First-principles data

At the r2SCAN meta-GGA level, FeAgS2 in Pmc21, orthorhombic shows a magnetic moment of 0.00 Bohr magnetons per atom.
According to HSE06 hybrid DFT, Hg2NiPdS4 in P-1 has a computed lowest direct bandgap of 2.07 eV.
At the HSE06 hybrid DFT level, SrK2Ge4 in R3m, rhombohedral shows a V/N of 30.8 Å³/atom.
At the G0W0 with spin-orbit coupling level, ScLu2RbO5 in R3m, rhombohedral shows a computed band-gap energy of 4.88 eV.
At the PBEsol+DMFT at 1200 K with U = 7 eV and no U on the anions level, Ni7O8 in Fm-3m (u: 7.0, double counting: following, kelvin: 1200) shows a magnetic-ion PDOS normalized to the total DOS at the poorer DMFT gap edge (0 when the gap is absent or determined by a wide band) of 0.0 %.
According to r2SCAN+U, FeBaO3 in Cmcm, orthorhombic has an enthalpy of formation of -2.09 eV atom⁻¹.
According to r2SCAN meta-GGA, MgTiF6 in R-3 has a computed band-gap energy of 5.35 eV.
According to r2SCAN meta-GGA, GdCrB4 in Cmmm has an enthalpy of formation of -0.65 eV atom⁻¹.
According to HSE06 hybrid DFT, Al3NaP2Se2 in P-4m2, tetragonal has a computed band-gap energy of 2.60 eV.
According to r2SCAN+rVV10, Mo2Cs3I9 in R3m, rhombohedral has an enthalpy of formation of -1.00 eV atom⁻¹.
At the HSEsol level, Cu2RaS2 in I4/mmm, tetragonal shows a V/N of 19.4 Å³/atom.
At the r2SCAN meta-GGA level, MoWO6 in P21/c, monoclinic shows a ρ of 5.80 g/cm³, a signed distance to the hull of all other phases (positive above) of 4 meV per atom and an E_coh of 6.02 eV atom⁻¹.
According to DD-r2SCANH, LT-NiMg2H4 has a computed band-gap energy of 2.83 eV. Measurements on it find a band gap of 1.68 eV (low-temperature monoclinic, powder, resistivity and reflection).
According to r2SCAN+rVV10, Te2SO7 in Pmn21, orthorhombic has a V/N of 14.2 Å³/atom. When it is measured, the volume is 14.33 Å³/atom (diffraction).
According to HSE06 hybrid DFT, InRbH2 in Pnma, orthorhombic has a computed band-gap energy of 2.00 eV.
According to HSE06+D3, Ba2PbO4 in I4/mmm has an enthalpy of formation of -2.14 eV atom⁻¹.
At the r2SCAN+U+rVV10 level, RbFeO2 in Pna21 shows a V/N of 16.9 Å³/atom. In the lab, RbFeO2 (Pbca) shows a volume of 16.86 Å³/atom (298 K, diffraction).
At the r2SCAN meta-GGA level, Sn2TlCa in P4/mmm, tetragonal shows an enthalpy of formation of -0.34 eV atom⁻¹.
At the r2SCAN meta-GGA level, ZrCaF6 in P21/m, monoclinic (anion: F, start: crystal) shows an energy change on hydrolysis to give HF of 0.87 eV per H₂O.
At the r2SCAN meta-GGA level, AlAuK2As2 in Pmma, orthorhombic shows a V/N of 27.6 Å³/atom.
At the HSE06 hybrid DFT level, PtTl2F6 in Fm-3m, cubic shows an enthalpy of formation of -1.75 eV atom⁻¹.
According to HSE06 hybrid DFT, CdGeO3 in R-3c, rhombohedral has a computed band-gap energy of 2.93 eV.
According to HSE06 hybrid DFT, Al3GaN4 in Pmn21, orthorhombic has an enthalpy of formation of -1.27 eV atom⁻¹.
According to r2SCAN meta-GGA, KHgTaTe4 in I222 has a V/N of 39.5 Å³/atom.